DFT results

* MgTa2O6 (P42/mnm), Ca substituting for Ta, 1 in 8: DFT-HSE06 calculated largest spacing between adjacent energy levels near the Fermi level 2.731 eV, calculated energy gap between occupied and unoccupied states 0.000 eV, total spin moment m_s of the cell 2.999 μB, max. atomic spin moment m_s 0.637 μB; vs measured: undoped MgTa2O6 (P42/mnm): band gap = 4.28 eV (absorption edge in optical transmission)
* AgNiO2 (silver nickel oxide), (001) film, about 7 Å thick, orientation given in the ordered crystal's axes, with gold in place of the outermost silver: DFT-HSE06 calculated E_g 0.0 eV
* YRu2GeSi (I4mm), (100) surface, 6.2 Å film: DFT-r2SCAN average nearest-neighbour interatomic distance 2.495 Å, vertical distance between the film's topmost and bottommost nuclei 4.384 Å, shortest nearest-neighbor distance 2.282 Å
* KHO (P21/c, no. 14), (010)-oriented surface, 5.9 Å thick: DFT-PBEsol valence band maximum below the vacuum level 3.8 eV
* Ge9Si5 (Cm, no. 8), neutral V_Si center (site 4 of 5), Si-rich case, periodic cell with 42 atoms: DFT (LDA) (remark: doubtful: it includes the strain energy of another functional's geometry) ΔE_f 3.2 eV
* ordered Sn0.1Ge0.9 (Imm2, no. 44), neutral O_i center, Ge-rich case, periodic cell with 30 atoms: DFT-HSE06 (remark: doubtful: it includes the strain energy of another functional's geometry) ΔE_f -1.2 eV
* VPt7 (I4/mmm, no. 139), (100)-oriented surface, 9.7 Å thick: PET-OMat-S (machine-learned potential) surface energy γ 2.0 J/m2
* CrNi4 (I4/m, no. 87), (110)-oriented surface, 7.8 Å thick: DFT-r2SCAN work function 4.5 eV
* Zn2InSb2 (P-3m1, no. 164): DFT-PBEsol volume 24 A^3/atom
* Ca2ZnO3 (Cmc21, no. 36), (100)-oriented surface, 11.2 Å thick: DFT-HSE06 average nearest-neighbour interatomic distance 2.061 Å, vertical distance between the film's topmost and bottommost nuclei 9.178 Å, shortest nearest-neighbor distance 1.964 Å
* VRhNi2 (P4/mmm, no. 123): DFT-HSE06 calculated E_g 0.0 eV
* MgNi2Si2 (I4/mmm, no. 139), (100)-oriented surface, 9.5 Å thick: HSE12s work function 4.6 eV